C6H4N2S2 (P21/c): calculated and measured properties

### Volume
| source | value | notes |
|---|---|---|
| r²SCAN+rVV10 | 11.86 Å³/atom | calculated |
| expt. | 12.59 Å³/atom | 293 K, diffraction |